DFT results

formula	symmetry	system	experiment	theory	remark	result
cubic AuMn3N	Pm-3m, cubic	-	-	hybrid DFT (HSE06)	not the ground state	density of states within about 0.4 eV of the Fermi energy 0.177 states/eV per atom; spin polarisation near the Fermi level -41.90 %; max. atomic spin moment ms 3.719 μ_B
TiTaNb2N4	P4mm	(110) surface, 8.6 Å film	-	r2SCAN+D3(BJ)-ATM	-	density of states within about 0.2 eV of the Fermi energy 0.406 states/eV per atom
tetragonal ordered Cd0.5Zn0.5Se	I-42d, tetragonal	Cd_Zn^{×}, calculated in a cell of 32 atoms	undoped Cd0.5Zn0.5Se (alloy, F-43m): band gap = 2.1 eV (experimental value quoted from Adachi's 2009 compilation)	hybrid DFT (HSE06)	-	theoretical largest gap near EF 1.812 eV; theoretical highest occupied to lowest unoccupied eigenvalue gap 1.812 eV
MgZr	P4/nmm	-	-	hybrid DFT (HSE06)	-	theoretical energy band gap 0.0 eV
Ru7Co3	P-6m2	-	-	DFT (LDA)	-	density of states within about 0.4 eV of the Fermi energy 1.098 states/eV per atom; spin polarisation near the Fermi level -3.73 %; max. atomic spin moment ms 1.032 μ_B
orthorhombic Hf6MnZn5	Immm, orthorhombic	(001) surface, slab thickness = 13.7 Å	-	vdW-DF-cx	doubtful: it includes the strain energy of another functional's geometry	surface formation energy 2.2 J m-2
AgFeZr2F11	C2/m	Sc substituting for Zr, 1 in 4	-	WC	doubtful: it includes the strain energy of another functional's geometry	substitution energy E_sub -0.4 eV
ScNiSn	F-43m	Au substituting for Ni, 1 in 8	-	DFT (PBEsol)	-	density of states within about 0.4 eV of the Fermi energy 0.861 states/eV per atom
Pd2P2O7	C2/c	Ga substituting for Pd (site 2 of 2), 1 in 8	-	r2SCAN+rVV10	-	total magnetization of the cell 1 μ_B; max. atomic spin moment ms 0.762 μ_B
Ba2AgO4	Fmmm	-	-	DFT (PBEsol)	-	density of states within about 0.4 eV of the Fermi energy 0.470 states/eV per atom
rhombohedral C2SiTa	R3m, rhombohedral	-	-	rev-vdW-DF2	doubtful: the average over energy may be far from the value at the Fermi level itself, and can even change the other way	density of states within about 0.4 eV of the Fermi energy 0.334 states/eV per atom
orthorhombic Au4GeZn	Fddd, orthorhombic	(010) surface, slab thickness = 8.9 Å	-	hybrid DFT (HSE06)	-	theoretical energy band gap 0.0 eV